According to PET-MAD-S 1.6 (machine-learned potential), Sb2Te3 in R-3c has a volume of 36.5 Å³ per atom. Experiment gives Sb2Te3 (R-3m) a volume of 31.24 Å³/atom (diffraction).
At the HSE level, GaLiS₄Zn₂ in I-42m (under biaxial strain of -1.6% in the (100) plane) shows a theoretical smallest direct gap of 3.750 eV, an energy relative to the unstrained cell of 2.779 meV/atom and a mean in-plane stress, positive in tension of -1.369 GPa.
At the MACE-MPA-0 (machine-learned potential) level, Co₂Fe₃Ni₂ in Imm2 shows a shear modulus (Hill average) of 68.90 GPa, a Young's modulus (Hill average) of 181.5 GPa, a Poisson's ratio (Hill average) of 0.318, a longitudinal speed of sound in a polycrystal of 5.551 km/s, a transverse speed of sound in a polycrystal of 2.870 km/s and an elastic Debye temperature of 424.8 K.
According to r²SCAN+rVV10, C2H6Te2 in P212121 has a hole mass (harmonic mean over directions) of 1.099 m_e.
At the GGA-PBEsol level, AlCo₄GeMn₂ in R-3m (remark: without LO-TO splitting) shows a highest zone-center phonon of 356 cm⁻¹.
According to BEEF-vdW, Ni₂Pd₃RuSi₃ in Amm2 has a density of states within about 0.2 eV of the Fermi level of 0.509 states/eV per atom.
At the r²SCAN level, AlN₂Ti₇ in Fm-3m shows a bulk modulus of 172 GPa.
According to MACE-MPA-0 (machine-learned potential), Al₄IrNi₂Rh in Pmm2 has a formation energy of -0.83 eV per atom.
At the PET-OMat-S (machine-learned potential) level, Co₅Pt₂ in C2/m shows a shear modulus (Hill average) of 89.15 GPa, a Young's modulus (Hill average) of 210.9 GPa, a Poisson's ratio (Hill average) of 0.183, a longitudinal speed of sound in a polycrystal of 4.176 km/s, a transverse speed of sound in a polycrystal of 2.602 km/s and an elastic Debye temperature of 369.4 K.
At the DFT-LDA level, N₄Sc₂TaZr in P2/m ([001] axis strained uniaxially by +2.25%) shows a density of states within about 0.2 eV of the Fermi level of 0.276 states/eV per atom.
At the HSE06+D3 level, HgO in P3₂21 (under biaxial strain of +1.5% in the (10-10) plane) shows an electron effective mass of 1.15 electron masses.
At the GGA-PBEsol level, GeO₈SiZr₂ in I-4 shows a volume of 10.1 Å³ per atom.
At the HSE12s level, CuNi₃Sn₃ in Cm shows a volume of 16.3 Å³ per atom.
At the HSE level, TmCuGe in P63mc (-2.4% uniaxial strain along [11-20]) shows a theoretical band gap of 0.00 eV.
At the rMS-RPBEl level, Nb₂Ta₅ in I4/mmm (under biaxial strain of -3% in the (001) plane) shows a theoretical band gap of 0.00 eV.
According to rVV10, C₆H₈N₈Se₈ in C2/m (at 3 GPa) has a theoretical band gap of 0.00 eV.